Calculated properties

compound & space group & observed & functional & result \\
\hline
pseudobrookite MgTi$_2$O$_5$ & - & - & r2SCAN & electrons per atom (filled shells, Ti 3d) 1.9; band centre from the valence band top (filled shells, Ti 3d) -2.94 eV; electrons per atom (filled shells, O 2p) 5.0; band centre from the valence band top (filled shells, O 2p) -2.09 eV \\
orthorhombic C$_4$H$_{12}$FNO$_4$Os & Aem2, No. 39 & - & r2SCAN+rVV10 & electrons per atom (filled shells, N 2p) 3.7; band centre from the valence band top (filled shells, N 2p) -7.08 eV; electrons per atom (filled shells, H 1s) 0.8; band centre from the valence band top (filled shells, H 1s) -4.90 eV; electrons per atom (filled shells, Os 5d) 4.5; band centre from the valence band top (filled shells, Os 5d) -5.19 eV \\
tetragonal La$_2$Pt$_4$Zn$_3$Ge (lanthanum platinum zinc germanide) & P$\bar{4}$m2, No. 115 & - & r2SCAN & nearest neighbours (Pt–Zn) 2.49 Å; nearest neighbours (Pt–Ge) 2.52 Å; nearest neighbours (La–Pt) 3.23 Å \\
rutile VO2 & P42/mnm & VO2 (monoclinic M1, P21/c): bulk modulus 213 GPa (300 K, high-pressure powder XRD) & r2SCAN+U & gap slope with pressure -4.6 meV/GPa; computed gap slope with log volume 1.20 eV; computed least direct gap slope with log volume 0.86 eV; log moment slope with log volume 0.72; hydrostatic bulk modulus 264 GPa \\